When Ti5MoZn4 (P4/mmm) is calculated with r²SCAN, the formation energy is -0.2 eV/atom.
In experiments on Cs2WCl6 (Fm-3m), the formation enthalpy is -1446 kJ/mol (298 K, combustion calorimetry). When vacancy-ordered double perovskite cesium hexachlorotungstate(IV) is calculated with r²SCAN+rVV10, the formation energy is -1.8 eV/atom.
When Cd2 Cu1 Zr1 (I4/mmm) is calculated with r²SCAN, the formation energy is -0.2 eV/atom.
When F6 N1 S2 Sb1 (C2/m) is calculated with rev-vdW-DF2, the formation energy is -1.5 eV/atom.
When Au1 Bi4 Gd2 (P-4m2) is calculated with r²SCAN+rVV10, the formation energy is -0.6 eV/atom.
When Ag3 Hg2 In3 Te8 (P-4) is calculated with r²SCAN+rVV10, the formation energy is -0.3 eV/atom.
We ran HSE06 on Y3ScO6 (Ia-3) and found that its formation energy is -3.7 eV/atom.
We ran r²SCAN on As2 Ca1 Mn2 (P-3m1) and found that its formation energy is -0.9 eV/atom.
We ran r²SCAN on VSCl (I-4m2) and found that its formation energy is -1.4 eV/atom.
When Au7 Cu3 (P4/mmm) is calculated with r²SCAN, the formation energy is 0.0 eV/atom.
We ran r²SCAN+D4 on Ac4 Cl1 Ir2 (R-3m) and found that its formation energy is -1.1 eV/atom.
We ran r²SCAN+rVV10 on Bi1 In1 Sr1 (Pnma) and found that its formation energy is -0.7 eV/atom.
When Ag1 Ga1 Hg2 Te4 (I-42m) is calculated with r²SCAN+rVV10, the formation energy is -0.2 eV/atom.
We ran r²SCAN on C2 Ge1 Ta3 (P6<sub>3</sub>/mmc) and found that its formation energy is -0.6 eV/atom.
When La2Be2GeO7 (P-421m) is calculated with r²SCAN, the formation energy is -3.1 eV/atom.
When YInO3 (P63cm) is calculated with r²SCAN+rVV10, the formation energy is -2.9 eV/atom.
In the lab, Li2SO4 (II, P21/c) shows a formation enthalpy of -1434.4 kJ/mol, or -2.1238 eV/atom. We ran r²SCAN+rVV10 on lithium sulfate (P2<sub>1</sub>/c) and found that its formation energy is -2.0 eV/atom.
We ran r²SCAN on Cd3 Tb1 (P6<sub>3</sub>/mmc) and found that its formation energy is -0.3 eV/atom.
When H3 Nb4 S6 Se2 (P6<sub>3</sub>/mmc) is calculated with LDA, the formation energy is -1.0 eV/atom.
When Fe2 Lu1 Si2 (I4/mmm) is calculated with r²SCAN, the formation energy is -0.6 eV/atom.
When Rb2 Te2 (Pbam) is calculated with r²SCAN+rVV10, the formation energy is -1.0 eV/atom.
We ran r²SCAN on MnFe3Al4 (P4/mmm) and found that its formation energy is -0.3 eV/atom.
When Pb1 Sb2 Te4 (R-3m) is calculated with vdW-DF3-opt2, the formation energy is -0.2 eV/atom.
When F8 Li2 Zn3 (C2/m) is calculated with r²SCAN, the formation energy is -2.7 eV/atom.
When Ga4 S1 (I4/m) is calculated with r²SCAN+rVV10, the formation energy is 0.1 eV/atom.
When copper(II) orthovanadate (P-1) is calculated with r²SCAN+U, the formation energy is -1.6 eV/atom.
Experimentally, Na2SO3 (P-3) has a formation enthalpy of -1100.8 kJ/mol (298 K). We ran r²SCAN+U+rVV10 on sodium sulfite (P-3) and found that its formation energy is -1.9 eV/atom.
When TaGeSi (P3212) is calculated with r²SCAN, the formation energy is -0.3 eV/atom.
In experiments on PbTiO3 (P4mm), the formation enthalpy is -1194 kJ/mol (298 K, Kubaschewski's thermochemical tables). When tetragonal PTO (P4mm) is calculated with r²SCANh, the formation energy is -2.6 eV/atom.
When Ce1 Hf7 O16 (P-1) is calculated with r²SCAN, the formation energy is -3.8 eV/atom.
When Nb5 Rh1 (Cmmm) is calculated with r²SCAN, the formation energy is -0.2 eV/atom.
When Ge1 O4 V1 (I4<sub>1</sub>md) is calculated with r²SCAN, the formation energy is -2.2 eV/atom.